DFT results

NiAs-type manganese selenide, ε_[1-100] = +1%, uniaxial
functional: r²SCAN
mean atomic volume: 19.8 Å³/atom
expt.: unstrained MnSe (P63mc): volume 24.70 Å³/atom (diffraction)

B2 cesium auride
functional: PET-OMAD-S (machine-learned potential)
mean atomic volume: 36.0 Å³/atom
expt.: volume 38.71 Å³/atom (diffraction)

NbScMg2O6 (P4/mmm)
functional: SevenNet-0+D3(BJ) (machine-learned potential)
mean atomic volume: 12.6 Å³/atom

gamma-titanium monohydride (P42/mmc), (001) plane strained biaxially by -1.5%
functional: PW91
mean atomic volume: 9.9 Å³/atom

pyrochlore Pb2Ta2O7 (Fd-3m), at 6 GPa
functional: AM05
mean atomic volume: 13.4 Å³/atom

AlGaN2 (P3m1), ordered P3m1 structure with 17% unlike-atom pairs
functional: PET-OMAD-S+D3(BJ) (machine-learned potential)
mean atomic volume: 10.7 Å³/atom

NiTiLa2O6 (P4/mmm)
functional: CHGNet 0.3.0 (machine-learned potential)
mean atomic volume: 12.2 Å³/atom

NbCu4Li3O8 (C2/m), ε_[001] = -1.2%, uniaxial
functional: MACE-MPA-0 (machine-learned potential)
mean atomic volume: 10.0 Å³/atom

anatase hafnium oxide, (001) plane strained biaxially by +0.5%
functional: r²SCAN
mean atomic volume: 13.9 Å³/atom
expt.: unstrained HfO2 (P21/c): volume 11.53 Å³/atom (diffraction)

Pb2SbNbO6 (Amm2)
functional: GGA-PBEsol
mean atomic volume: 15.5 Å³/atom

ZrHfC2 (R-3m), (0001) plane strained biaxially by +3%
functional: GGA-PBE
mean atomic volume: 13.4 Å³/atom

SnMnSe3 (R3), ε_[0001] = +2%, uniaxial
functional: MACE-MPA-0 (machine-learned potential)
mean atomic volume: 25.2 Å³/atom

Au3K2 (Immm), (001) plane strained biaxially by +1.2%
functional: r²SCAN
mean atomic volume: 27.5 Å³/atom
expt.: unstrained Au3K2 (Immm): volume 27.04 Å³/atom (diffraction)

Ga6Se7 (P21/m)
functional: GGA-PBEsol
mean atomic volume: 21.1 Å³/atom

trigonal tellurium (P3121), ε_[11-20] = +2%, uniaxial
functional: LDA
mean atomic volume: 31.2 Å³/atom
expt.: unstrained Te (P3121): volume 34.00 Å³/atom (diffraction)

Si3CO8 (C2)
functional: GGA-PBEsol
mean atomic volume: 11.7 Å³/atom

hausmannite (manganese(II,III) oxide), ε_[001] = -1.5%, uniaxial
functional: MACE-MPA-0 (machine-learned potential)
remark: not the ground state
mean atomic volume: 11.9 Å³/atom
expt.: unstrained Mn3O4 (I41/amd): volume 11.22 Å³/atom (diffraction)

Ni4GeSi3 (P21), under 2 GPa
functional: GGA-PBE
mean atomic volume: 12.5 Å³/atom

MgSc2 (P63/mmc)
functional: PET-MAD-S 1.6 (machine-learned potential)
mean atomic volume: 24.5 Å³/atom

K3VO3F2 (Fmm2)
functional: PBE+U
mean atomic volume: 18.3 Å³/atom

AlMgNi6C2 (P4/mmm), (001) plane strained biaxially by +3%
functional: PET-OMAD-S (machine-learned potential)
mean atomic volume: 11.0 Å³/atom

SnSi2C3 (P3m1)
functional: rVV10
mean atomic volume: 13.2 Å³/atom

Mo2WN3 (P63/mmc), under 7.5 GPa
functional: GGA-PBE
mean atomic volume: 9.9 Å³/atom

zinc blende gallium bismuthide (F-43m)
functional: r²SCAN
mean atomic volume: 32.1 Å³/atom